Simulation summary

We ran HSE06 on monoclinic CdZnMg4O6 in #12 and found that its calculated energy band gap is 3.9 eV.
We ran GW (G0W0 from r²SCAN) on monoclinic ordered In0.5Ga0.5Se in #15 and found that its calculated energy band gap is 1.1 eV.
We ran HSE06 on Zr3PdZn2 in P4/mmm and found that its calculated energy band gap is 0.0 eV.
When Zr2RuAl3 in R-3m is calculated with LAK, the calculated energy band gap is 0.0 eV.
When tetragonal CoAu2Ba2O2Se2 in #139 (lattice fixed to that of Ba2Ag2CoO2Se2) is calculated with PBEsol+DMFT, the calculated energy band gap is 0.9 eV.
We ran GW (G0W0 from r²SCAN) on monoclinic AlCuSTe in #9 (biaxially strained by +3% in the (001) plane) and found that its calculated energy band gap is 2.1 eV.
When trigonal ZrTi2Sr3O9 in #164 (biaxially strained by -1.2% in the (0001) plane) is calculated with HSE06, the calculated energy band gap is 3.7 eV.
When tetragonal TlMgSb in #129 is calculated with HSE06, the calculated energy band gap is 0.5 eV.
We ran HSE06 on orthorhombic dipotassium ditelluride in #55 (biaxially strained by -1.6% in the (001) plane) and found that its calculated energy band gap is 1.6 eV.
We ran rSCAN on tetragonal SnTaBa2O6 in #123 (at a pressure of 16 GPa) and found that its calculated energy band gap is 0.0 eV.
When AuCoS2 in P63/mmc is calculated with PBEsol, the calculated energy band gap is 0.2 eV.
When trigonal ordered Mg0.25Hg0.25Zn0.5S in #156 is calculated with HSE06, the calculated energy band gap is 2.0 eV.
When monoclinic YLaAg2Se4 in #10 is calculated with r²SCAN+D3(BJ), the calculated energy band gap is 2.0 eV.
We ran PBEsol on orthorhombic Ga2InSb3 in #20 and found that its calculated energy band gap is 0.0 eV.
We ran DD-r²SCANH on orthorhombic elemental fluorine in #64 and found that its calculated energy band gap is 13.2 eV.
We ran HSE06 on TiAuGa in F-43m (-2.4% biaxial strain in the (001) plane) and found that its calculated energy band gap is 0.9 eV.
When Cu2ZnCdV2O8 in C2/m (+4.5% biaxial strain in the (001) plane, other dimensions held) is calculated with HSE06, the calculated energy band gap is 2.3 eV.
When Nb4Au3 in P6/mmm is calculated with PBEsol, the calculated energy band gap is 0.0 eV.
When rhombohedral ordered In0.5Ga0.5P0.75As0.25 in #160 (lattice fixed to that of In2Ga2P3Sb) is calculated with HSE06, the calculated energy band gap is 0.9 eV.
We ran PBEsol on tetragonal Ag2CaGeSi in #107 and found that its calculated energy band gap is 0.0 eV.
We ran SCAN+rVV10 on rutile titanium(IV) oxide in #136 (+3.6% shear deformation between [110] and [001]) and found that its calculated energy band gap is 2.2 eV. As measured, unstrained TiO2 (rutile, P42/mnm) has a band gap of 2.9 eV (indirect).
We ran HSE06 on tetragonal CoV2 in #140 and found that its calculated energy band gap is 0.0 eV.
When rhombohedral ordered Sc0.5In0.5N in #166 (at a pressure of 2 GPa) is calculated with LDA (VWN), the calculated energy band gap is 1.8 eV.
We ran HSE06 on rhombohedral Al4ZnSb4S in #160 (+2.25% shear deformation between [0001] and [1-100]) and found that its calculated energy band gap is 1.1 eV.
When rhombohedral perovskite cesium tribromogermanate is calculated with HSE06, the calculated energy band gap is 2.1 eV.
When tetragonal Au2CuAsTe4 in #121 is calculated with HSE06, the calculated energy band gap is 0.0 eV.
We ran WC on cubic dicalcium germanide in #225 ((001) plane strained biaxially by +1.5%, remaining dimensions unchanged) and found that its calculated energy band gap is 0.5 eV.
When orthorhombic Ag2SrTe2 in #69 is calculated with optPBE-vdW, the calculated energy band gap is 0.6 eV.
When monoclinic InK2Cl5 in #5 (lattice fixed to that of K2InBr5) is calculated with r2SCAN, the calculated energy band gap is 4.1 eV.
When orthorhombic NiIrMnNb in #47 is calculated with PBEsol+SOC, the calculated energy band gap is 0.0 eV.
When hexagonal NiTiSb in #186 is calculated with HSE06, the calculated energy band gap is 0.0 eV.
When MoWS2Se2 in Cm is calculated with DD-PBE0, the calculated energy band gap is 1.3 eV. When MoWS2Se2 (alloy, P63/mmc) is measured, the optical gap is 1.74 eV (nanostructure, UV-Vis absorbance).